Simulation summary

delafossite AgInO2 (R-3m); DFT-PBE; theoretical band-gap energy: 0.22 eV [measured: band gap = 2.05 eV (3-layer polytype, powder, diffuse reflectance)]
face-centered cubic elemental rhodium, at a pressure of 10 GPa; DFT-r2SCAN; mean atomic volume: 13.3 Å³/atom [measured: Rh (Fm-3m) at ambient pressure: volume = 13.75 Å³/atom (diffraction)]